r2SCAN predicts that a 2D sheet of hexagonal tungsten disulphide (space group P6_3/mmc) (2-layer-thick film) has an electron affinity of 3.96 eV. When WS2 (R3m) is measured, the electron affinity is 3.62 eV (film, 1 layer, inverse photoemission with UPS).

PBE gives tetragonal SnGeSi6 (space group P-42m) a lattice constant a of 5.649 Å and a lattice constant c of 5.658 Å.

PBE predicts that monoclinic GaFeLuO4 (space group Cm) has a volume of 12.3 Å³/atom.

PBEsol predicts that the neutral Rh(Cu) defect (site 1 of 2) in hexagonal Cu6RhIr (space group P-6m2) (24-site supercell) has a density of states within about 0.4 eV of the Fermi level of 0.902 states/eV per atom.